Relaxed structures from a DFT study of interstitial Mn in Y2O3 (Ia-3)

They can include metastable forms and reference structures, such as a clean host or a free molecule. Learned potentials proposed many of the starting structures, and made any amorphous part.

A periodic cell (MnO48Y32, charge -2, atomic moments summing to 4 μB), relaxed in r2SCAN with forces of up to 0.32 eV/Å left:
81
Lattice="0 0 -10.6087 0 10.6087 0 10.6087 0 0" pbc="T T T"
Mn 2.635 0.94 -10.598
Y 7.933 2.323 -10.601
Y 2.619 3.364 -10.588
Y 5.319 5.347 -10.562
Y 7.936 7.63 -10.587
Y 10.572 10.598 -10.532
O 1.475 6.677 -9.581
O 6.786 3.928 -9.525
O 9.075 9.225 -9.505
O 3.959 1.347 -9.412
O 9.493 1.494 -9.212
O 0.946 3.968 -9.202
O 6.347 6.823 -9.198
O 4.259 9.094 -9.225
O 6.686 1.039 -9.103
O 9.194 6.346 -9.125
O 3.929 4.299 -9.046
O 1.333 9.419 -9.002
Y 5.331 2.653 -8.249
Y 10.557 7.928 -8.247
Y 7.618 5.296 -7.939
Y 2.289 5.357 -7.92
Y 2.919 10.595 -7.904
Y 8.267 10.598 -7.917
Y 0.055 2.604 -7.671
Y 5.286 7.967 -7.6
O 9.246 4.241 -6.814
O 3.928 6.367 -6.757
O 6.657 9.56 -6.776
O 1.357 1.012 -6.708
O 4.234 1.521 -6.659
O 1.034 6.785 -6.667
O 6.359 3.828 -6.64
O 9.525 9.094 -6.633
O 1.507 3.917 -6.365
O 6.808 6.686 -6.412
O 9.105 1.377 -6.341
O 3.795 9.234 -6.317
Y 5.292 0.028 -5.312
Y 2.638 2.324 -5.284
Y 7.946 2.987 -5.293
Y 0.005 5.271 -5.308
Y 2.634 7.619 -5.298
Y 10.562 10.604 -5.276
Y 5.39 5.378 -5.192
Y 7.868 8.237 -5.206
O 6.781 1.387 -4.263
O 9.217 6.684 -4.321
O 1.461 9.225 -4.279
O 3.802 3.942 -4.23
O 3.901 1.038 -3.861
O 1.008 1.511 -3.932
O 9.534 3.829 -3.937
O 4.173 6.814 -3.921
O 6.293 9.223 -3.923
O 6.664 4.158 -3.758
O 1.37 6.34 -3.816
O 9.2 9.555 -3.776
Y -0.001 7.961 -3.002
Y 5.229 2.617 -2.927
Y 7.598 0.019 -2.655
Y 2.996 5.347 -2.661
Y 8.21 5.397 -2.733
Y 2.361 10.577 -2.681
Y 5.407 7.856 -2.386
Y 10.53 2.669 -2.323
O 3.971 9.384 -1.63
O 9.191 1.06 -1.471
O 1.32 4.318 -1.524
O 6.368 1.489 -1.369
O 4.3 3.932 -1.374
O 6.705 6.297 -1.356
O 9.517 6.846 -1.4
O 1.018 9.099 -1.37
O 1.327 1.356 -1.191
O 9.064 3.96 -1.056
O 6.827 9.212 -1.077
O 3.813 6.66 -1.015
Y 5.3 10.572 -0.073
Y 10.53 5.364 -0.023
Y 2.653 8.318 -0.013

A periodic cell (MnO48Y32, atomic moments summing to 1 μB), relaxed in r2SCAN with forces of up to 0.13 eV/Å left:
81
Lattice="0 0 -10.6087 0 10.6087 0 10.6087 0 0" pbc="T T T"
Y 10.599 5.326 -10.592
Y 10.596 10.586 -10.599
O 3.813 1.374 -9.582
O 6.778 3.877 -9.611
O 1.497 6.673 -9.557
O 9.071 9.177 -9.423
O 6.303 6.688 -9.278
O 4.227 9.114 -9.267
O 9.579 1.502 -9.243
O 1.033 3.821 -9.227
O 6.676 1.052 -9.121
O 3.916 4.249 -9.138
O 9.155 6.461 -9.076
O 1.383 9.582 -9.13
Y 5.291 2.644 -8.323
Y 0.06 7.958 -8.234
Y 3 0.001 -7.975
Y 7.623 5.208 -7.982
Y 2.324 5.287 -7.953
Mn 7.966 7.948 -7.962
Y 8.308 0.079 -7.943
Y 5.263 7.938 -7.692
Y 0.032 2.644 -7.605
O 1.407 1.039 -6.789
O 9.256 4.235 -6.806
O 3.941 6.314 -6.797
O 6.777 9.436 -6.849
O 4.29 1.466 -6.7
O 6.351 3.785 -6.684
O 1.097 6.781 -6.66
O 9.628 9.208 -6.648
O 6.861 6.719 -6.501
O 3.826 9.223 -6.371
O 9.155 1.411 -6.314
O 1.51 3.913 -6.345
Y 0.025 0.028 -5.273
Y 2.686 2.294 -5.315
Y 7.979 2.999 -5.298
Y 0.008 5.303 -5.315
Y 5.335 5.309 -5.328
Y 2.683 7.606 -5.297
Y 8.035 8.275 -5.273
Y 5.332 10.57 -5.334
O 6.814 1.361 -4.298
O 3.852 3.923 -4.301
O 9.139 6.657 -4.231
O 1.525 9.23 -4.249
O 1.089 1.524 -3.9
O 9.582 3.805 -3.915
O 4.287 6.779 -3.943
O 6.357 9.099 -3.946
O 3.958 1.008 -3.84
O 6.704 4.261 -3.821
O 1.398 6.337 -3.817
O 9.267 9.56 -3.783
Y 5.319 2.635 -3.031
Y 0.03 7.941 -2.985
Y 3.005 5.283 -2.672
Y 7.614 10.604 -2.677
Y 2.319 0.004 -2.646
Y 8.318 5.292 -2.641
Y 0.004 2.652 -2.287
Y 5.294 7.953 -2.333
O 9.228 1.026 -1.497
O 1.365 4.28 -1.478
O 6.666 6.336 -1.534
O 3.926 9.558 -1.502
O 6.349 1.482 -1.403
O 4.235 3.763 -1.418
O 9.574 6.797 -1.372
O 1.036 9.116 -1.375
O 3.799 6.666 -1.069
O 6.793 9.239 -1.088
O 1.471 1.363 -1.017
O 9.118 3.925 -1.019
Y 7.951 2.289 -0.02
Y 2.637 2.994 -0.003
Y 5.298 5.258 -0.045
Y 7.897 7.622 -0.044
Y 2.641 8.29 -0.022
Y 5.316 10.593 -0.004

A periodic cell (MnO48Y32, atomic moments summing to 2.8 μB), relaxed in r2SCAN:
81
Lattice="0 0 -10.6087 0 10.6087 0 10.6087 0 0" pbc="T T T"
Y 0.011 5.305 -10.596
Y 10.597 10.601 -10.607
O 3.819 1.376 -9.582
O 6.782 3.9 -9.607
O 1.532 6.668 -9.574
O 9.097 9.22 -9.516
O 4.251 9.113 -9.251
O 9.577 1.517 -9.243
O 1.055 3.803 -9.229
O 6.39 6.794 -9.241
O 6.681 1.052 -9.129
O 3.934 4.262 -9.128
O 9.232 6.386 -9.097
O 1.398 9.59 -9.145
Y 5.297 2.644 -8.32
Y 0.093 7.959 -8.293
Y 3.003 0.006 -7.971
Y 7.626 5.209 -7.98
Y 2.321 5.282 -7.956
Mn 7.968 7.946 -7.963
Y 8.305 0.077 -7.945
Y 0.026 2.643 -7.607
Y 5.232 7.938 -7.634
O 1.389 1.025 -6.799
O 9.251 4.235 -6.798
O 3.926 6.307 -6.782
O 6.699 9.511 -6.827
O 4.268 1.483 -6.698
O 6.354 3.771 -6.683
O 1.074 6.784 -6.676
O 9.542 9.102 -6.686
O 6.834 6.676 -6.41
O 3.792 9.228 -6.352
O 9.15 1.387 -6.319
O 1.505 3.911 -6.345
Y 2.664 2.291 -5.307
Y 7.975 2.988 -5.296
Y 0.008 5.298 -5.313
Y 5.334 5.295 -5.319
Y 2.667 7.594 -5.294
Y 0.006 10.587 -5.305
Y 5.312 10.591 -5.329
Y 7.962 8.283 -5.232
O 6.802 1.368 -4.282
O 3.831 3.916 -4.278
O 1.506 9.215 -4.261
O 9.132 6.663 -4.247
O 1.051 1.483 -3.928
O 9.584 3.803 -3.924
O 4.283 6.783 -3.936
O 6.327 9.125 -3.924
O 3.936 1.028 -3.825
O 6.702 4.251 -3.817
O 1.396 6.33 -3.817
O 9.249 9.56 -3.785
Y 5.311 2.644 -3.015
Y 0.025 7.94 -2.999
Y 7.611 0.006 -2.665
Y 3.015 5.29 -2.66
Y 8.321 5.28 -2.654
Y 2.308 10.606 -2.657
Y 0.012 2.644 -2.304
Y 5.297 7.955 -2.319
O 9.23 1.036 -1.501
O 1.387 4.26 -1.493
O 6.683 6.336 -1.533
O 3.927 9.566 -1.501
O 6.348 1.484 -1.395
O 4.272 3.804 -1.39
O 9.604 6.769 -1.393
O 1.039 9.112 -1.382
O 3.817 6.681 -1.056
O 6.799 9.233 -1.072
O 1.492 1.371 -1.04
O 9.13 3.919 -1.035
Y 7.969 7.613 -0.086
Y 7.956 2.299 -0.022
Y 2.66 2.996 -0.011
Y 5.317 5.309 -0.013
Y 2.657 8.302 -0.023
Y 5.316 10.598 -0.006

A periodic cell (MnO48Y32, atomic moments summing to 4.4 μB), relaxed in r2SCAN with forces of up to 0.22 eV/Å left:
81
Lattice="0 0 -10.6087 0 10.6087 0 10.6087 0 0" pbc="T T T"
Y 8.027 2.349 -10.546
Y 10.547 5.21 -10.524
O 6.654 3.878 -9.679
O 3.819 1.367 -9.587
O 1.508 6.654 -9.56
O 9.018 9.185 -9.473
O 6.43 6.796 -9.266
O 4.254 9.107 -9.254
O 9.631 1.381 -9.222
O 1.129 3.78 -9.223
O 6.691 1.056 -9.097
O 3.922 4.28 -9.139
O 9.209 6.45 -9.074
O 1.389 9.564 -9.142
Y 5.266 2.648 -8.335
Y 0.106 7.949 -8.276
Y 7.714 5.034 -8.106
Y 2.983 0.014 -7.975
Y 2.328 5.28 -7.953
Y 8.309 0.112 -7.922
Mn 7.969 7.877 -7.931
Y 10.559 2.717 -7.661
Y 5.24 7.939 -7.651
O 1.368 1.034 -6.813
O 3.952 6.32 -6.795
O 6.713 9.505 -6.822
O 4.256 1.484 -6.7
O 6.378 3.769 -6.721
O 9.244 4.291 -6.688
O 1.087 6.8 -6.662
O 9.51 9.083 -6.662
O 6.928 6.692 -6.451
O 3.803 9.231 -6.363
O 9.138 1.404 -6.318
O 1.49 3.926 -6.348
Y 0.017 0.004 -5.31
Y 5.302 0.001 -5.327
Y 2.647 2.304 -5.329
Y 7.983 3.008 -5.279
Y 0.019 5.309 -5.288
Y 5.358 5.294 -5.348
Y 2.68 7.603 -5.292
Y 7.96 8.31 -5.163
O 6.797 1.377 -4.281
O 3.843 3.926 -4.304
O 1.505 9.224 -4.268
O 9.136 6.688 -4.223
O 4.307 6.781 -3.954
O 1.054 1.482 -3.933
O 9.597 3.809 -3.915
O 6.325 9.147 -3.915
O 3.933 1.038 -3.829
O 6.697 4.263 -3.831
O 1.41 6.353 -3.805
O 9.25 9.574 -3.769
Y 5.317 2.652 -3.007
Y 0.035 7.939 -2.984
Y 3.005 5.285 -2.67
Y 8.318 5.275 -2.662
Y 2.315 10.606 -2.658
Y 7.611 0.049 -2.639
Y 0.009 2.639 -2.307
Y 5.282 7.965 -2.325
O 9.238 1.034 -1.473
O 1.377 4.246 -1.487
O 6.672 6.351 -1.55
O 3.93 9.575 -1.493
O 6.355 1.506 -1.375
O 4.258 3.816 -1.409
O 9.599 6.754 -1.377
O 1.05 9.097 -1.383
O 9.113 3.904 -1.108
O 3.797 6.689 -1.081
O 6.804 9.235 -1.079
O 1.489 1.348 -1.038
Y 7.967 7.599 -0.142
Y 5.331 0.008 -0.006
Y 2.661 2.988 -0.022
Y 5.282 5.314 -0.032
Y 2.651 8.286 -0.02
Y 10.603 10.576 -0.008

A periodic cell (MnO48Y32, charge +2, atomic moments summing to 4.7 μB), relaxed in r2SCAN with forces of up to 0.14 eV/Å left:
81
Lattice="0 0 -10.6087 0 10.6087 0 10.6087 0 0" pbc="T T T"
Y 2.623 2.993 -10.603
O 3.818 1.394 -9.57
O 6.788 3.921 -9.569
O 1.475 6.697 -9.561
O 9.087 9.22 -9.53
O 1.004 3.844 -9.225
O 6.315 6.796 -9.223
O 4.272 9.133 -9.225
O 6.662 1.087 -9.14
O 9.713 1.342 -9.144
O 3.898 4.27 -9.117
O 9.191 6.296 -9.134
O 1.37 9.581 -9.093
Y 5.281 2.701 -8.306
Y 10.558 7.789 -8.324
Mn 0.197 0.012 -7.952
Y 3.154 0.01 -7.95
Y 8.098 0.008 -7.95
Y 2.314 5.315 -7.95
Y 7.556 5.316 -7.95
Y 10.559 2.841 -7.576
Y 5.281 7.928 -7.593
O 1.369 1.048 -6.806
O 9.19 4.333 -6.765
O 3.897 6.359 -6.781
O 9.715 9.288 -6.757
O 6.661 9.543 -6.76
O 4.273 1.496 -6.674
O 6.317 3.832 -6.678
O 1.005 6.787 -6.675
O 9.086 1.409 -6.372
O 1.475 3.933 -6.338
O 6.787 6.707 -6.33
O 3.817 9.235 -6.33
Y 2.675 2.341 -5.287
Y 7.917 3.02 -5.291
Y 5.284 5.329 -5.285
Y 10.596 5.321 -5.257
Y 2.623 7.637 -5.294
Y 7.939 8.307 -5.282
Y 5.284 10.607 -5.256
Y 10.528 0.096 -5.091
O 6.784 1.383 -4.259
O 3.799 3.939 -4.258
O 9.1 6.703 -4.259
O 1.453 9.277 -4.252
O 1.067 1.554 -3.904
O 9.545 3.814 -3.917
O 4.233 6.82 -3.92
O 6.354 9.099 -3.924
O 3.925 1.061 -3.798
O 6.663 4.281 -3.804
O 1.368 6.359 -3.8
O 9.197 9.565 -3.776
Y 5.296 2.683 -2.986
Y 10.606 7.933 -2.994
Y 2.334 0.009 -2.647
Y 7.558 0.011 -2.647
Y 2.989 5.316 -2.644
Y 8.277 5.313 -2.645
Y 10.602 2.694 -2.297
Y 5.293 7.947 -2.305
O 9.196 1.062 -1.516
O 1.367 4.266 -1.493
O 6.662 6.349 -1.488
O 3.926 9.57 -1.49
O 6.352 1.528 -1.367
O 4.232 3.808 -1.371
O 9.543 6.816 -1.375
O 1.067 9.075 -1.387
O 1.455 1.353 -1.042
O 9.101 3.927 -1.03
O 3.8 6.69 -1.031
O 6.785 9.246 -1.035
Y 10.53 10.534 -0.202
Y 5.286 0.021 -0.033
Y 7.937 2.322 -0.011
Y 5.285 5.299 -0.007
Y 10.598 5.311 -0.037
Y 7.916 7.609 0.001
Y 2.675 8.288 -0.006

A periodic cell (MnO48Y32, charge +4, atomic moments summing to 2.9 μB), relaxed in r2SCAN with forces of up to 0.17 eV/Å left:
81
Lattice="0 0 -10.6087 0 10.6087 0 10.6087 0 0" pbc="T T T"
Y 7.912 7.615 -10.596
O 3.789 1.396 -9.564
O 6.78 3.936 -9.57
O 1.497 6.742 -9.544
O 9.156 9.381 -9.295
O 6.625 1.145 -9.19
O 9.97 1.331 -9.168
O 1.022 3.897 -9.25
O 6.321 6.82 -9.22
O 4.216 9.148 -9.226
O 3.899 4.284 -9.134
O 9.189 6.325 -9.128
O 1.161 9.729 -8.921
Y 5.238 2.727 -8.302
Y 10.598 7.744 -8.276
Y 3.088 0.008 -7.952
Y 2.338 5.32 -7.951
Y 7.857 10.593 -7.976
Mn 10.502 0.034 -7.924
Y 7.556 5.315 -7.95
Y 10.598 2.901 -7.633
Y 5.236 7.902 -7.596
O 1.179 0.918 -6.964
O 9.181 4.289 -6.763
O 3.899 6.346 -6.762
O 9.217 1.181 -6.679
O 4.211 1.485 -6.673
O 6.315 3.812 -6.674
O 1.017 6.736 -6.653
O 9.965 9.292 -6.736
O 6.626 9.485 -6.713
O 1.495 3.891 -6.36
O 6.781 6.695 -6.328
O 3.789 9.235 -6.334
Y 2.706 2.377 -5.256
Y 7.901 3.028 -5.291
Y 5.291 5.332 -5.285
Y 2.626 7.623 -5.28
Y 10.607 5.292 -5.24
Y 7.895 8.26 -5.219
Y 5.242 10.588 -5.234
Y 10.576 0.053 -5.027
O 6.83 1.353 -4.316
O 3.808 3.939 -4.257
O 9.113 6.685 -4.252
O 1.472 9.273 -4.218
O 1.089 1.564 -3.932
O 9.538 3.779 -3.93
O 4.25 6.819 -3.911
O 6.353 9.095 -3.898
O 3.947 1.074 -3.784
O 6.7 4.259 -3.833
O 1.369 6.348 -3.793
O 9.195 9.546 -3.776
Y 5.305 2.692 -2.992
Y 0.009 7.917 -2.979
Y 2.37 0.01 -2.643
Y 7.565 0.009 -2.64
Y 3 5.316 -2.645
Y 8.285 5.318 -2.642
Y 0.009 2.709 -2.305
Y 5.312 7.938 -2.297
O 9.194 1.084 -1.507
O 1.371 4.281 -1.499
O 6.698 6.366 -1.461
O 3.946 9.556 -1.507
O 6.352 1.54 -1.396
O 4.253 3.815 -1.379
O 9.539 6.847 -1.358
O 1.095 9.062 -1.357
O 1.473 1.354 -1.072
O 9.113 3.945 -1.036
O 3.809 6.693 -1.034
O 6.818 9.276 -0.977
Y 10.574 10.565 -0.251
Y 5.238 0.046 -0.063
Y 7.895 2.371 -0.07
Y 2.629 3.006 -0.013
Y 0 5.339 -0.05
Y 5.294 5.305 -0.003
Y 2.71 8.254 -0.032

A periodic cell (MnO48Y32, charge +5, atomic moments summing to 1.9 μB), relaxed in r2SCAN with forces of up to 0.11 eV/Å left:
81
Lattice="0 0 -10.6087 0 10.6087 0 10.6087 0 0" pbc="T T T"
O 3.783 1.411 -9.583
O 6.811 3.896 -9.584
O 1.494 6.684 -9.588
O 9.104 9.223 -9.591
O 9.564 1.479 -9.228
O 1.045 3.839 -9.217
O 6.418 6.726 -9.207
O 4.178 9.192 -9.211
O 6.657 1.006 -9.096
O 3.951 4.311 -9.062
O 9.227 6.327 -9.143
O 1.368 9.58 -9.146
Y 5.303 2.64 -8.353
Y 10.601 7.957 -8.364
Y 2.909 0.121 -8.079
Y 7.686 5.177 -8.08
Y 8.315 0.003 -8.001
Y 2.27 5.287 -8.009
Y 5.338 7.999 -7.942
Y 10.603 2.646 -7.629
O 1.367 1.042 -6.799
O 9.227 4.252 -6.8
O 6.635 9.401 -6.78
O 4.236 1.473 -6.728
O 6.377 3.793 -6.732
O 0.981 6.752 -6.733
O 9.628 9.142 -6.718
O 4.068 6.624 -6.624
O 9.08 1.371 -6.366
O 1.527 3.93 -6.364
O 6.491 6.853 -5.858
O 4.104 9.046 -5.858
Y 5.413 0.27 -5.365
Y 5.203 4.96 -5.369
Y 10.589 0.071 -5.3
Y 2.6 2.29 -5.296
Y 8.005 2.985 -5.292
Y 10.602 5.227 -5.303
Y 2.338 7.597 -5.327
Y 8.195 8.334 -5.331
Mn 5.222 7.866 -5.206
O 9.136 6.663 -4.315
O 1.441 9.255 -4.3
O 6.865 1.359 -4.203
O 3.732 3.921 -4.202
O 6.153 8.886 -4.083
O 4.366 6.94 -4.016
O 3.981 1.046 -3.852
O 1.045 1.5 -3.924
O 9.55 3.8 -3.926
O 6.618 4.239 -3.854
O 1.407 6.358 -3.809
O 9.166 9.552 -3.81
Y 10.588 7.959 -2.961
Y 5.296 2.639 -2.922
Y 2.319 0.015 -2.663
Y 8.273 5.287 -2.667
Y 7.668 0.046 -2.572
Y 2.927 5.254 -2.576
Y 10.601 2.651 -2.308
Y 5.3 7.961 -2.101
O 9.228 1.043 -1.5
O 1.367 4.258 -1.499
O 6.676 6.336 -1.466
O 3.918 9.576 -1.464
O 6.362 1.503 -1.356
O 4.235 3.799 -1.353
O 9.556 6.777 -1.414
O 1.034 9.13 -1.412
O 1.498 1.382 -1.05
O 9.102 3.926 -1.053
O 3.811 6.675 -1.064
O 6.785 9.235 -1.061
Y 10.606 0.007 -0.021
Y 5.291 0.065 -0.032
Y 7.987 2.302 0
Y 2.611 3.004 -0.002
Y 5.304 5.245 -0.026
Y 10.596 5.299 -0.025
Y 8.014 7.596 -0.037
Y 2.582 8.31 -0.037

A periodic cell (MnO48Y32, charge +4, atomic moments summing to 2.9 μB), relaxed in r2SCAN with forces of up to 0.20 eV/Å left:
81
Lattice="0 0 -10.6087 0 10.6087 0 10.6087 0 0" pbc="T T T"
O 3.836 1.371 -9.632
O 6.792 3.937 -9.573
O 9.112 9.263 -9.542
O 1.819 6.808 -9.281
O 6.413 6.831 -9.266
O 9.554 1.531 -9.217
O 1.063 3.841 -9.235
O 6.674 1.021 -9.144
O 3.958 4.217 -9.101
O 9.26 6.306 -9.142
O 3.968 8.809 -9.129
O 1.471 9.308 -8.791
Y 5.349 2.645 -8.31
Y 10.364 7.959 -8.238
Y 2.925 0.268 -7.982
Y 7.617 5.288 -7.976
Mn 2.643 7.984 -7.957
Y 8.285 0.067 -7.935
Y 2.369 5.095 -7.931
Y 5.536 8.006 -7.68
Y 10.551 2.711 -7.601
O 3.813 6.671 -7.139
O 1.337 1.148 -6.807
O 9.227 4.333 -6.761
O 1.326 7.171 -6.789
O 6.638 9.656 -6.767
O 4.232 1.514 -6.674
O 6.352 3.821 -6.689
O 9.484 9.129 -6.646
O 3.449 9.153 -6.642
O 6.786 6.702 -6.37
O 9.11 1.417 -6.336
O 1.46 3.992 -6.28
Y 10.596 0.032 -5.296
Y 5.328 0.106 -5.264
Y 2.628 2.347 -5.262
Y 7.963 3.019 -5.297
Y 5.38 5.29 -5.269
Y 10.567 5.301 -5.225
Y 7.919 8.335 -5.249
Y 2.668 7.703 -5.066
O 6.773 1.407 -4.274
O 3.84 3.956 -4.306
O 9.098 6.716 -4.25
O 1.499 9.292 -4.187
O 4.322 6.796 -3.965
O 1.03 1.519 -3.911
O 9.579 3.857 -3.918
O 6.295 9.175 -3.93
O 3.912 1.08 -3.795
O 6.684 4.301 -3.827
O 1.367 6.397 -3.814
O 9.212 9.6 -3.81
Y 5.303 2.686 -2.991
Y 10.563 8.005 -2.983
Y 7.609 0.027 -2.657
Y 3.004 5.278 -2.683
Y 2.292 0.077 -2.619
Y 8.296 5.327 -2.637
Y 10.602 2.665 -2.303
Y 5.344 7.962 -2.32
O 9.223 1.049 -1.467
O 1.384 4.278 -1.506
O 6.692 6.362 -1.49
O 3.928 9.566 -1.492
O 6.327 1.496 -1.378
O 4.266 3.837 -1.392
O 9.609 6.793 -1.371
O 0.975 9.172 -1.343
O 3.797 6.674 -1.119
O 1.46 1.401 -0.993
O 9.135 3.948 -1.023
O 6.803 9.245 -1.05
Y 2.624 8.262 -0.236
Y 5.332 0.051 -0.071
Y 7.982 7.628 -0.051
Y 10.535 0.059 -0.019
Y 7.945 2.332 0
Y 2.671 3.013 -0.041
Y 5.306 5.32 -0.009
Y 10.581 5.258 -0.032

A periodic cell (MnO48Y32, charge +3, atomic moments summing to 3.8 μB), relaxed in r2SCAN with forces of up to 0.17 eV/Å left:
81
Lattice="0 0 -10.6087 0 10.6087 0 10.6087 0 0" pbc="T T T"
O 3.759 1.339 -9.562
O 1.497 6.671 -9.585
O 9.139 9.237 -9.631
O 1.09 3.787 -9.252
O 7.101 3.767 -9.304
O 6.381 6.755 -9.224
O 4.243 9.07 -9.225
O 6.635 1.071 -9.055
O 9.272 1.776 -9.139
O 3.969 4.27 -9.137
O 9.259 6.384 -9.115
O 1.365 9.581 -9.147
Y 5.11 2.588 -8.303
Y 0.045 7.957 -8.317
Mn 7.948 2.619 -7.974
Y 2.332 5.325 -7.978
Y 8.216 10.384 -8.02
Y 7.703 5.476 -7.903
Y 2.971 10.547 -7.947
Y 0.185 2.681 -7.62
Y 5.261 7.908 -7.611
O 9.287 4.204 -6.852
O 1.334 0.999 -6.791
O 6.651 3.467 -6.803
O 3.939 6.29 -6.775
O 6.656 9.478 -6.811
O 4.215 1.475 -6.675
O 1.066 6.804 -6.698
O 9.537 9.111 -6.702
O 8.819 1.496 -6.632
O 1.549 3.925 -6.364
O 6.775 6.627 -6.294
O 3.811 9.201 -6.343
Y 2.639 2.278 -5.276
Y 0.039 5.308 -5.314
Y 2.658 7.592 -5.3
Y 7.945 8.273 -5.28
Y 0.018 10.534 -5.294
Y 5.305 10.581 -5.309
Y 5.273 5.304 -5.247
Y 8.012 2.959 -5.088
O 3.808 3.897 -4.26
O 9.142 6.672 -4.294
O 1.468 9.225 -4.295
O 6.82 1.335 -4.227
O 0.999 1.458 -3.947
O 9.636 3.836 -3.912
O 4.29 6.746 -3.929
O 6.339 9.089 -3.927
O 3.917 1.012 -3.828
O 6.684 4.232 -3.82
O 1.397 6.338 -3.816
O 9.223 9.549 -3.827
Y 5.272 2.612 -3.009
Y 0.004 7.931 -3.006
Y 8.32 5.335 -2.671
Y 7.596 10.536 -2.652
Y 2.31 10.589 -2.665
Y 2.998 5.285 -2.649
Y 0.037 2.652 -2.313
Y 5.303 7.943 -2.308
O 9.234 1.03 -1.505
O 1.392 4.251 -1.491
O 6.691 6.323 -1.494
O 3.913 9.539 -1.497
O 6.279 1.425 -1.406
O 4.311 3.804 -1.372
O 9.578 6.78 -1.39
O 1.018 9.129 -1.386
O 1.497 1.368 -1.056
O 9.099 3.928 -1.096
O 3.839 6.651 -1.02
O 6.775 9.202 -1.021
Y 7.908 2.306 -0.241
Y 0.028 10.574 -0.063
Y 2.667 2.986 -0.044
Y 0.004 5.289 -0.009
Y 5.291 5.337 -0.026
Y 7.972 7.595 -0.038
Y 2.646 8.286 -0.015
Y 5.266 10.566 -0.001

A periodic cell (MnO48Y32, charge +2, atomic moments summing to 4.7 μB), relaxed in r2SCAN with forces of up to 0.17 eV/Å left:
81
Lattice="0 0 -10.6087 0 10.6087 0 10.6087 0 0" pbc="T T T"
O 3.849 1.413 -9.644
O 6.805 3.939 -9.597
O 1.494 6.703 -9.593
O 9.122 9.236 -9.587
O 6.351 6.804 -9.258
O 9.581 1.502 -9.245
O 1.049 3.817 -9.244
O 3.935 4.286 -9.153
O 4.272 9.133 -9.247
O 1.387 9.6 -9.163
O 6.693 1.06 -9.128
O 9.241 6.372 -9.127
Y 5.32 2.689 -8.335
Y 0.011 7.979 -8.313
Y 3.027 0.052 -8.151
Y 8.314 0.001 -8.014
Y 2.311 5.323 -8.02
Y 7.628 5.309 -8.002
Y 5.32 7.929 -7.655
Y 0.005 2.659 -7.645
O 6.714 9.537 -6.869
O 9.245 4.251 -6.847
O 3.939 6.326 -6.811
O 1.472 0.929 -6.673
O 4.235 1.504 -6.714
O 6.351 3.815 -6.699
O 1.045 6.79 -6.716
O 9.578 9.151 -6.679
O 9.102 1.404 -6.381
O 1.475 3.955 -6.408
O 6.817 6.678 -6.378
O 3.802 9.23 -6.369
Y 5.538 0.077 -5.416
Y 10.425 0.067 -5.251
Y 2.66 2.519 -5.331
Y 7.972 3.043 -5.331
Y 5.359 5.321 -5.312
Y 10.578 5.322 -5.346
Y 2.66 7.457 -5.331
Y 7.976 8.271 -5.329
Mn 2.686 10.432 -5.309
O 6.842 1.406 -4.278
O 3.854 3.949 -4.255
O 9.124 6.679 -4.28
O 1.516 9.238 -4.292
O 3.869 0.897 -3.979
O 9.585 3.82 -3.958
O 6.365 9.154 -3.989
O 1.095 1.519 -3.934
O 4.281 6.791 -3.945
O 6.693 4.249 -3.812
O 1.39 6.329 -3.848
O 9.229 9.537 -3.785
Y 5.324 2.655 -3.018
Y 0.003 7.932 -3
Y 8.306 5.311 -2.658
Y 7.626 0.002 -2.646
Y 3.019 5.321 -2.639
Y 2.289 0.047 -2.492
Y 0.006 2.691 -2.319
Y 5.316 7.984 -2.35
O 9.241 1.063 -1.525
O 1.391 4.289 -1.506
O 6.692 6.372 -1.532
O 3.936 9.599 -1.492
O 6.353 1.503 -1.411
O 4.281 3.814 -1.418
O 9.581 6.808 -1.4
O 1.053 9.13 -1.405
O 9.125 3.94 -1.058
O 3.832 6.705 -1.067
O 6.812 9.236 -1.074
O 1.475 1.413 -1.003
Y 5.358 0.005 -0.029
Y 10.575 0.005 -0.02
Y 7.965 2.33 -0.021
Y 2.665 3.044 -0.025
Y 5.33 5.318 -0.041
Y 10.603 5.317 -0.009
Y 7.965 7.617 -0.025
Y 2.667 8.289 -0.02
